DFT results

Within r²SCAN+rVV10, hexagonal AgBaBi [P63/mmc] is found to have a density of 7.68 g/cm³, an energy above competing phases of -53 meV/atom, a cohesive energy of 3.42 eV/atom and a states at Fermi level of 0.00 per eV per atom.
Cu19Sn16 [P1] was studied in r²SCAN+rVV10, where its shear modulus equals 48 GPa and its Young's modulus equals 124 GPa.
Within the study of a defect (r²SCAN, against HSE06's band edges), Co_i in gamma-O7Si2Y2 [P21/c] is found to have a defect's formation energy in mid-gap, under the growth that favours it of 2.70 eV and an interstitial's formation energy in mid-gap, from its element of 2.70 eV.
Within r2SCAN, monoclinic B16IrW15 [C2] is found to have a bulk modulus of 351 GPa.
monoclinic NaO8S2Tl [C2/m] was studied in r²SCAN+rVV10, where its formation energy equals -1.52 eV/atom.
Within r2SCAN, tetragonal O4PrV [I41/amd] (remark: 4f levels left out) is found to have a calculated least direct gap of 3.39 eV. As measured, it has a band gap of 3.06 eV (optical absorption).
The (11-24) surface of MgNbBr6 [P-31c] was studied in r²SCAN+rVV10, where its surface energy equals 0.23 J/m2.
tetragonal Al4IrSi2Sr(101) [P4/mmm] was studied in r2SCAN, where its surface energy equals 1.17 J/m2.
Within r2SCAN, monoclinic Cu2HgS2SiTe2(110) [C2] (remark: may be polar) is found to have a surface energy of 0.40 J/m2.
tetragonal Mn2NdSi2 [I4/mmm] was studied in r2SCAN, where its volume equals 17.8 Å³/atom. In experiments on it, the volume is 17.17 Å³/atom (diffraction).
Within DD-RSH-CAM with spin-orbit coupling, CBrF3 [Cmc21] is found to have a calculated band gap of 9.42 eV.
Within r2SCAN, orthorhombic MnNdO3(100) [Pnma] (remark: 4f levels left out) is found to have an ionization energy of 4.68 eV.